Calculated properties

formula	space group	measured	method	formation energy per atom [eV/atom]
Cu5ZnAl3	P-62m	-	r2SCAN	-0.16
barium gallium silicide Ba2GaSi3	P-6m2	-	PBEsol	-0.47
TiP2O6F2	P-3m1	-	vdW-DF3-opt2	-2.69
strontium copper arsenide SrCu2As4	I4/mmm	-	r2SCAN	-0.30
VSrHO2	P4/mmm	-	r2SCAN	-2.28
cesium potassium lanthanum fluoride Cs2KLaF6	Fm-3m	-	r2SCAN	-3.52
BiTeCl	Pnma	BiTeCl (P63mc): formation enthalpy -165.2 kJ/mol (298 K, from decomposition vapour pressure data)	r2SCAN+rVV10	-0.70
SnLiAsTe	Pca21	-	r2SCAN	-0.49
Na6H2TeS	P4/mmm	-	r2SCAN+rVV10	-0.81
TaTlBr5Cl3	P1	-	r2SCAN+rVV10	-1.04
Cs3GeI3Br2	Amm2	-	r2SCAN+rVV10	-1.42
LuAsO4	I41/a	-	r2SCAN+rVV10	-2.65
AgSb2Se3Cl	C2/m	-	r2SCAN+rVV10	-0.38
CsPbH	P4/nmm	-	r2SCAN	-0.05
barium thorium aluminum phosphide BaThAlP3	Cmcm	-	r2SCAN+rVV10	-1.28
sodium lithium gallium telluride Na2LiGa3Te6	I4/mcm	-	r2SCAN+rVV10	-0.67
cesium bismuth titanium oxide CsBiTi2O6	P4/mmm	-	r2SCAN+rVV10	-2.65
In2BF5	P-1	-	r2SCAN	-2.50
thorium telluride ThTe	P63/mmc	-	r2SCAN	-1.17
BeSb2	P-3m1	-	r2SCAN+rVV10	0.11
Th-Tc compound ThTc2	Fd-3m	-	r2SCAN	-0.07
PSBr	Pbcm	-	rev-vdW-DF2	-0.21
RaAgCoF6	F-43m	-	r2SCAN+U	-2.61
PbSnF2	P63/mmc	-	r2SCAN+rVV10	-1.56